[DFT-r2SCAN] K2InCr2HfSe8 [C2/m]: formation energy = -1.09 eV per atom
[DFT-PBEsol] CaN4Y4 [P2/m]: formation energy = -1.56 eV per atom
[DFT-r2SCAN] Ge3Ir5 [I4/mcm]: formation energy = 0.12 eV per atom
[DFT-r2SCAN] Ti3N4 [C2/m]: formation energy = -1.65 eV per atom
[DFT-PBEsol] InMg3NaTe5 [P2_13]: formation energy = -0.69 eV per atom
[DFT-r2SCAN] indium trifluoride (InF3) [R-3c]: formation energy = -2.80 eV per atom; vs measured: formation enthalpy -1189.9 kJ/mol, or -3.0831 eV/atom (298 K)
[DFT-r2SCAN] CoOs3Si6 [P-4c2]: formation energy = -0.34 eV per atom
[DFT-r2SCAN] CuPd2Te2 [C2]: formation energy = -0.25 eV per atom
[DFT-r2SCAN] Ge2Ni3Si [P2_1/c]: formation energy = -0.33 eV per atom
[r²SCAN+rVV10] B2 barium monoselenide: formation energy = -2.24 eV per atom; vs measured: BaSe (Fm-3m): formation enthalpy -89 kcal/mol (298.15 K)
[DFT-r2SCAN] Pd4Sb12Tl [Im-3]: formation energy = -0.23 eV per atom
[DFT-r2SCAN] Ta4BeSi3As4 [P-4m2]: formation energy = -0.47 eV per atom
[r²SCAN+rVV10] Mg2TeS [Pna21]: formation energy = -1.32 eV per atom
[DFT-r2SCAN] lithium boronitride (Li3BN2) [P2_1/c]: formation energy = -0.96 eV per atom; vs measured: Li3BN2 (P42/mnm): formation enthalpy -0.9233 eV/atom (high-temperature oxide melt drop solution calorimetry)
[DFT-r2SCAN] AlAsRu2 [P2_1]: formation energy = -0.43 eV per atom
[DFT-r2SCAN] Al3Cu4 [Cmcm]: formation energy = -0.23 eV per atom
[DFT-r2SCAN] AcAl2O6Pr [R32]: formation energy = -3.58 eV per atom
[DFT-r2SCAN] C8GeNb4Sc4Zr2 [R-3m]: formation energy = -0.79 eV per atom
[DFT-r2SCAN] Al2C [P6_3/mmc]: formation energy = -0.07 eV per atom
[DFT-r2SCAN] triiron tetraselenide (Fe3Se4) [Fd-3m]: formation energy = -0.36 eV per atom; vs measured: Fe3Se4 (C2/m): formation enthalpy -212.2 kJ/mol, or -0.3142 eV/atom
[r²SCAN+rVV10] Al2AsInMgSe4 [P1]: formation energy = -0.92 eV per atom
[r²SCAN+U+rVV10] Li3VO4 [Pmn21]: formation energy = -2.48 eV per atom
[DFT-HSE06] CuInO8W2 [C2/c]: formation energy = -1.81 eV per atom
[r²SCAN+rVV10] BaN3Sc [Cmme]: formation energy = -1.06 eV per atom